Simulation summary

With DFT (PBEsol), we obtain for Ga-site Al in A15 Nb$_3$Ga (12.5% Al substitution) a mean density of states in a window of roughly ±0.4 eV centred on E$_F$ of 1.242 states/eV per atom.
Calculations on a neutral missing Si atom (site 2 of 4) in Sn$_2$Si$_4$C$_3$Ge$_3$ (#156) (vs. pure elements, 36 atoms/cell) with PET-OMat-S (machine-learned potential) yield a ΔE$_f$ of 1.9 eV.
Calculations on the (001) surface of PdAuSn6Bi2 (P2) (11.7 Å film) with PET-MAD-S 1.6 (machine-learned potential) yield a surface formation energy of 0.3 J/m^2.
Calculations on a (110)-oriented germanium-IV surface (7.4 Å film with H-terminated surfaces) with DFT (PBE) yield an ionization energy of 4.4 eV.
Measurements on Al (Fm-3m) find a bulk modulus of 70 GPa (typical value). With EAM (force field), we obtain for Al (aluminum) a bulk elastic modulus of 78 GPa.
With HSE03, we obtain for a sheet of GaTe an E$_{vac}$ − E$_{CBM}$ of 3.4 eV.
Calculations on the (100) surface of Cu3In2AlO6 (C2/m) (7.1 Å film) with DFT-LDA yield an E$_{vac}$ − E$_{CBM}$ of 5.8 eV.
Experiment gives GaAs (zinc-blende, F-43m) a surface energy of 0.86 J/m² ((110) face). With PET-OMAD-S+D3(BJ) (machine-learned potential), we obtain for a (10$\bar{1}$0)-oriented wurtzite gallium(III) arsenide surface (#186) (thickness t = 10.4 Å) a surface formation energy of 0.9 J/m^2.
Calculations on a (0001)-oriented film of RbSn$_3$ (thickness ≈ 8 Å) with DFT (PBEsol) yield an electron work function of 2.3 eV.
With SevenNet-0 (machine-learned potential), we obtain for a neutral missing N atom (site 5 of 8) in GeSi$_2$N$_4$ (#6) (vs. pure elements, 28 atoms/cell) a ΔE$_f$ of 4.1 eV.
With DFT (PBE), we obtain for orthorhombic perovskite SRO a mean density of states in a window of roughly ±0.4 eV centred on E$_F$ of 0.830 states/eV per atom.
Measurements on AlCu (C2/m) find a volume of 14.03 Å³/atom (diffraction). With DFT (PBE), we obtain for AlCu (R-3m) a volume per atom of 14 Å³ per atom.